ZrTiO4 (P-421m), (100) surface, 4.7 Å film by HSE → calculated direct band gap 5.343 eV [experiment: bulk ZrTiO4 (alloy, Pbcn): band gap 3.65 eV (diffuse reflectance at room temperature)]
SrMgZn2F8(010) surface (Cmmm), 7.0 Å slab by HSEsol → calculated direct band gap 6.907 eV
RbICl(100) surface (P-1), 13.7 Å slab by r2SCAN+D3(BJ)-ATM → calculated direct band gap 2.198 eV
CdAs2 (P41212), (001) surface, 15.5 Å film by HSE → calculated direct band gap 1.899 eV
ordered HfSSe0.6Te0.4 (Cm) by DFT-LDA (remark: doubtful: the gap is so narrow that the bands may be crossed or inverted) → calculated direct band gap 0.115 eV
ordered Mg0.25Zn0.75O(100) surface (I4/mmm), 4.3 Å slab by PBEsol+D3(BJ) → calculated direct band gap 1.968 eV [experiment: Mg0.25Zn0.75O (alloy, P63mc): band gap 3.83 eV (film, optical absorption)]
MgTi3O6, film with its surfaces parallel to the (11-20) planes, slab thickness of about 8 Å, indexed in the ordered cell, O atoms nearest the surface replaced with C by HISS → calculated direct band gap 1.208 eV
LiLa2O3H(010) surface (Immm), 9.3 Å slab by N12-SX → calculated direct band gap 2.925 eV